Simulation summary

MoO<sub>2</sub>(HPO<sub>4</sub>)·H<sub>2</sub>O (P2<sub>1</sub>/m)
functional: r²SCAN+D4
magnetic moment: 0.00 μB/atom

Na<sub>2</sub>Cu<sub>2</sub>TiSe<sub>4</sub> (Cm)
functional: PBE
density: 4.20 g/cm³
energy above competing phases: -17 meV/atom
cohesive energy: 3.63 eV/atom

double perovskite Sr<sub>2</sub>MgReO<sub>6</sub>
functional: r2SCAN
volume: 12.2 Å³/atom
measured: Sr2MgReO6 (I4/mmm): volume = 12.30 Å³/atom (diffraction)

CsPbSn (P1)
functional: r2SCAN
volume: 46.9 Å³/atom